DFT results

r2SCAN+rVV10 gives monoclinic As2 Cs1 Pd2 in C2/m a formation energy per atom of -0.6 eV/atom.

r2SCAN+rVV10 predicts that monoclinic B1 H4 Li1 in Cc has a formation energy per atom of -0.4 eV/atom. Measurements on B1 H4 Li1 (orthorhombic, Pnma) find a formation enthalpy of -191 kJ/mol.

r2SCAN+rVV10 predicts that orthorhombic Cd1 F4 Sn1 in Aem2 has a formation energy per atom of -2.5 eV/atom.

HSE06+D3 predicts that beta-HgS has a formation energy per atom of -0.2 eV/atom. In experiments on it, the formation enthalpy is -53.56 kJ/mol, or -0.2776 eV/atom (black, 298 K).

r2SCAN+rVV10 predicts that NbPSe in Immm has a formation energy per atom of -0.9 eV/atom.

DFT-HSE06 predicts that rhombohedral H1 N1 Sr2 in R$\bar{3}$m has a formation energy per atom of -0.6 eV/atom.

r2SCAN+rVV10 gives tetragonal Cs1 In1 S4 Si1 in P4/nbm a formation energy per atom of -1.0 eV/atom.

r2SCAN+rVV10 gives R-Nb$_2$O$_5$ a formation energy per atom of -2.9 eV/atom. When Nb2O5 (monoclinic) is measured, the formation enthalpy is -1897 kJ/mol (298 K).

DFT-r2SCAN predicts that Ta4C3 in R3m has a formation energy per atom of -0.7 eV/atom.

r2SCAN+rVV10 gives tetragonal Cl5 K1 Sr2 in I4/mcm a formation energy per atom of -2.7 eV/atom.

r2SCAN+rVV10 predicts that CsAlSbI7 in Cm has a formation energy per atom of -0.8 eV/atom.

DFT-r2SCAN gives orthorhombic Au1 K1 O2 in Pmmm a formation energy per atom of -0.9 eV/atom.

r2SCAN+rVV10 predicts that rhombohedral Sb2Te3 in R-3m has a formation energy per atom of -0.1 eV/atom. In the lab, it shows a formation enthalpy of -56.5 kJ/mol (rhombohedral, 298 K).

DFT-r2SCAN gives K2UO4 in I4/mmm a formation energy per atom of -2.9 eV/atom. As measured, K2UO4 (I4/mmm) has a formation enthalpy of -1920 kJ/mol (298.15 K, solution calorimetry).

DFT-r2SCAN predicts that cubic La6 Mg1 Sn1 in Fm$\bar{3}$m has a formation energy per atom of -0.3 eV/atom.

DFT-r2SCAN gives rhombohedral B6 Co6 La1 Ni6 in R$\bar{3}$m a formation energy per atom of -0.3 eV/atom.

DFT-PBEsol predicts that tetragonal K2 Mg1 Pd2 in P4/nmm has a formation energy per atom of -0.2 eV/atom.

HSE06+D3 gives rhombohedral H1 Na1 S1 in R3m a formation energy per atom of -0.8 eV/atom. In experiments on H1 Na1 S1 (trigonal, R-3m), the formation enthalpy is -236 kJ/mol (298 K).

r2SCAN+U predicts that A-site-ordered perovskite CaCu$_3$Ti$_4$O$_{12}$ has a formation energy per atom of -2.6 eV/atom.

vdW-DF-cx gives trigonal Cl2 O2 Pt1 S2 Tm2 in P$\bar{3}$m1 a formation energy per atom of -2.3 eV/atom.

DFT-r2SCAN gives SrZn in P63/mmc a formation energy per atom of -0.2 eV/atom.

DFT-r2SCAN predicts that LaAlGe in P63/mmc has a formation energy per atom of -0.8 eV/atom.

DFT-r2SCAN gives tetragonal Ba1 Ge1 Rh1 in P4/nmm a formation energy per atom of -0.8 eV/atom.

r2SCAN+rVV10 gives hexagonal Bi1 Cl4 Tl1 Zr2 in P$\bar{6}$m2 a formation energy per atom of -1.4 eV/atom.